Simulation summary

Compound	Symmetry	Case	Functional	Remark	Result	observed
Al2GaN3	I4/mmm	-	DFT-PBEsol	-	volumetric mass density 5.287 g/cm³; average nearest-neighbor distance 2.027 Å; cell parameter a 2.905 Å; c 12.34 Å; mean distance between the aluminum site and the 6 closest atoms 2.049 Å	-
PdAu	R-3m	-	DFT-PBE	doubtful: the average over energy may be far from the value at the Fermi level itself, and can even change the other way	DOS near EF (about ±0.2 eV) 0.661 states/eV per atom	-
CdCl2 (cadmium dichloride)	R-3m	-	PW91	-	theoretical smallest direct gap 3.606 eV	band gap 6.4 eV (single crystal, near-normal-incidence reflectance)
Ag2CuAl	P-6m2	P = 4 GPa	PET-MAD-S 1.6 (machine-learned potential)	-	V/N 14.8 A^3/atom	-
HgGa2As2	Cmmm	-	DFT-PBE	doubtful	DOS near EF (about ±0.2 eV) 0.370 states/eV per atom	-
BaCaMn2O6	P-6m2	in the BaSrMn2O6 lattice	DFT-PBE	-	average nearest-neighbor distance 2.099 Å; mean distance between the calcium site and the 12 closest atoms 2.922 Å	-
Li2ZrWO6	R3	-	optB88-vdW	-	theoretical energy gap 3.12 eV	-
Li2TaNbS6	R3	-	DFT-PBE	-	electron effective mass 0.57 m_e	-
rock-salt nickelous oxide	-	-	DFT-PBEsol	not the ground state	Debye temperature from elastic constants 444.7 K	Debye temperature 595 K (single crystal, calorimetric, low-temperature specific heat)
In3GaAs4	R3m	-	DFT-PBEsol	-	V/N 27.4 A^3/atom	-
In2Ga6TeSe7	P3m1	sheared by +5.4% between the [1-100] and [0001] axes	DFT (LDA)	-	harmonic mean of the directional hole effective masses 0.129 m_e; strain-induced change in total energy -0.511 meV per atom; tangential stress -0.129 GPa	-
Ga2AlB3N6	R3	at 1.5 GPa	rev-vdW-DF2	-	volumetric strain -4.372 %	-
Si5C4Ge	Cm	-	DFT-PBE	-	theoretical energy gap 0.00 eV	-
Bi4S3Te3	R3m	-	revPBE+D3(BJ)	doubtful: it includes the strain energy of another functional's geometry	enthalpy of formation -0.40 eV per atom	-
LiNbO3-type manganese metastannate	-	P = 2.5 GPa	DFT-r2SCAN	doubtful	DOS near EF (about ±0.2 eV) 0.017 states/eV per atom	-
MgZnSe2	P3m1	-	GW (G0W0 from PBE)	-	theoretical energy gap 2.70 eV	-
rock-salt gallium monoarsenide	-	-	r2SCAN+D3(BJ)	-	DOS near EF (about ±0.2 eV) 0.522 states/eV per atom; mean magnitude of the group velocity on the Fermi surface 9.258 10⁵ m/s; energy difference ΔE with respect to the zincblende phase 374.3 meV per atom	-
PbZnTe2	R3m	-	DFT-PBEsol	-	harmonic mean of the directional hole effective masses 0.380 m_e	-
CoAuAl6	P-6m2	-	EAM (force field)	without LO-TO splitting	highest Γ-point phonon frequency 271 cm^-1	-
YScAl2N4	Pmm2	-3% biaxial strain in the (001) plane, other dimensions held	HSE03	-	theoretical smallest direct gap 1.558 eV	-
GeC (germanium carbide)	P6_3/mmc	-	r2SCAN+rVV10	-	enthalpy of formation 0.80 eV per atom	-
SrPbSn2O6	I-42m	-1.5% uniaxial deformation along [110]	SCAN	-	theoretical smallest direct gap 2.289 eV	-
LiAg3O2	R-3m	-	r2SCAN+D3(BJ)-ATM	-	electron effective mass 2.48 m_e	-
Rb2AgSbCl6	Fm-3m	-1.2% biaxial strain in the (111) plane	DFT-PBEsol	-	harmonic mean of the directional hole effective masses 0.343 m_e; strain-induced change in total energy 1.042 meV per atom; ⟨σ∥⟩ (tension positive) -0.398 GPa	-